Computed values

| crystal | space group | system | method | remark | result | experimental value |
|---|---|---|---|---|---|---|
| silicon carbide | P-6m2, No. 187 | +1% uniaxial strain along [1-100] | GFN1-xTB (tight binding) | - | energy relative to the unstrained cell 1.709 meV/atom; uniaxial stress, positive in tension 3.436 GPa | - |
| scandium indium nitride (Sc7InN8) | P2/m, No. 10 | - | PET-OMat-S (machine-learned potential) | - | volume 11.7 Å³ per atom | - |
| rock-salt ScN | Fm-3m | - | PET-OMat-S+D3(BJ) (machine-learned potential) | - | bulk modulus 203 GPa | bulk modulus 221 GPa (powder, synchrotron XRD in a diamond anvil cell to 53.9 GPa) |
| yttrium scandium aluminum nitride (YSc2Al2N5) | R3m, No. 160 | -2% biaxial strain in the (0001) plane | PBEsol | doubtful: the gap is so narrow that the bands may be crossed or inverted | calculated band gap 0.04 eV | - |
| ferroelectric orthorhombic zirconia | - | +1% biaxial strain in the (100) plane | PBE | - | lowest optical phonon at the zone centre (negative if imaginary) 114.2 cm⁻¹; mean electronic relative permittivity 5.470; long-wavelength refractive index (mean over directions) 2.339 | unstrained ZrO2 (cubic, Fm-3m): refractive index 2.18 (at 589 nm, cubic zirconia); unstrained ZrO2 (phase not stated): electronic permittivity 4.8 (refractive index squared) |
| tantalum molybdenum nitride (TaMoN2) | P-6m2, No. 187 | - | SevenNet-0 (machine-learned potential) | doubtful: it relaxed to a cell whose proportions differ from the given one's by over 8% | elastic constant C44 71.18 GPa | - |
| gallium phosphide | F-43m, No. 216 | on the lattice of InP | GFN1-xTB (tight binding) | without LO-TO splitting | top optical phonon 223 cm⁻¹ | unstrained GaP (zinc blende, F-43m): highest zone-centre phonon 367 cm⁻¹ (Raman spectroscopy) |
| LaMn2Li3 intermetallic | P6/mmm, No. 191 | - | PBE | - | calculated band gap 0.00 eV | - |
| NiCu3 intermetallic | I4/mmm, No. 139 | - | PBEsol | - | resistivity times mean free path, ρλ (in the basal plane) 8.543 10⁻¹⁶ Ω m²; resistivity times mean free path, ρλ (along c) 7.342 10⁻¹⁶ Ω m² | - |
| vacancy-ordered double perovskite cesium platinum iodide | - | +2.4% biaxial strain in the (111) plane | r²SCAN+rVV10 | - | mean electron mass 0.38 electron masses | - |
| Pb3Nb2SnO9 | Pm | - | rSCAN | - | energy of formation -2.09 eV per atom | - |
| indium gold oxide (InAu7O4) | C2/m, No. 12 | - | TPSS | - | mean electron mass 0.77 electron masses | - |
| InGa3Te2Se2 | P3m1, No. 156 | - | GW (G0W0 from PBE) | doubtful: the step to a band edge, which was taken from another method's bands, may not hold here | calculated band gap 0.00 eV | - |
| GeReS2Se2 | P3m1, No. 156 | - | rev-vdW-DF2 | - | density of states within about 0.2 eV of the Fermi level 0.635 states/eV per atom; spin polarisation near the Fermi level 60.24 %; largest spin moment on one atom 0.669 μB | - |
| In4ScAlN6 | P3m1 | at 10 GPa | PBEsol | - | lattice constant a 3.387 Å; lattice constant c 16.39 Å; density 6.274 g/cm³; mean distance to the nearest neighbour 2.031 Å; shortest distance from In to its first shell of neighbours 2.088 Å; longest distance from In to its first shell of neighbours 2.144 Å | - |
| Al6Se5S | Cm, No. 8 | - | r²SCAN+D3(BJ) | - | calculated smallest direct gap 1.683 eV | - |